{"compound": "LiTaS3", "space_group": "R3c", "method": "r²SCAN+D3(BJ)-ATM", "remark": "doubtful", "static dielectric constant": 94}
{"compound": "BAl4As4Sb", "space_group": "I-4m2", "system": "shear strain of +4.5% between the [100] and [001] directions", "method": "HSE06 hybrid DFT", "lowest optical phonon at the zone centre (negative if imaginary) [cm⁻¹]": 60.71}
{"compound": "MoSnO4", "space_group": "P2_13", "method": "r2SCAN meta-GGA", "remark": "without LO-TO splitting", "highest zone-center phonon [cm-1]": 933, "lab value": "MoSnO4 (P213): highest zone-centre phonon 911 cm⁻¹ (nanostructure, Raman)"}
{"compound": "Sc3AgAl2", "space_group": "P4/mmm", "system": "same cell size and shape as Sc3CuAl2", "method": "r2SCAN meta-GGA", "lowest optical phonon at the zone centre (negative if imaginary) [cm⁻¹]": 101.1}
{"compound": "NaInSiO4", "space_group": "I-4", "method": "DFT (PBEsol)", "elastic constant C33 [GPa]": 59.15, "elastic constant C44 [GPa]": 27.97, "Poisson's ratio (Hill average)": 0.314, "longitudinal speed of sound in a polycrystal [km/s]": 4.470, "transverse speed of sound in a polycrystal [km/s]": 2.325, "elastic Debye temperature [K]": 312.8}
{"compound": "L12 Mn3Pt", "space_group": "Pm-3m", "method": "r2SCAN meta-GGA", "density of states within about 0.2 eV of the Fermi level [states/eV per atom]": 0.770, "mean Fermi velocity [10⁵ m/s]": 3.263, "spin polarisation near the Fermi level [%]": -56.77, "largest spin moment on one atom [μB]": 4.039, "lab value": "ordered moment 3 μB (cubic, for Mn, 77 K)"}
{"compound": "Y2Ir6B", "space_group": "Fm-3m", "method": "r2SCAN meta-GGA", "volume [Å³/atom]": 15}
{"compound": "ScTaAl4", "space_group": "F-43m", "method": "vdW-DF-cx", "formation energy [eV/atom]": -0.3}
{"compound": "CaAg5Ga", "space_group": "I-4m2", "method": "DFT (PBEsol)", "formation energy [eV/atom]": -0.2}
{"compound": "NiCu2", "space_group": "I4/mmm", "system": "-2.4% uniaxial deformation along [110], cell otherwise fixed", "method": "r2SCAN meta-GGA", "theoretical band gap [eV]": 0.0}
{"compound": "Cs2ZrSe3", "space_group": "Cmcm", "method": "DFT (PBEsol)", "lowest optical phonon at the zone centre (negative if imaginary) [cm⁻¹]": 25.93}
{"compound": "CsN3", "space_group": "R-3m", "method": "PET-OMAD-S (machine-learned potential)", "remark": "without LO-TO splitting", "highest zone-center phonon [cm-1]": 2101, "lab value": "CsN3 (I4/mcm): highest zone-centre phonon 2022 cm⁻¹ (azide antisymmetric stretch (nu3), infrared active)"}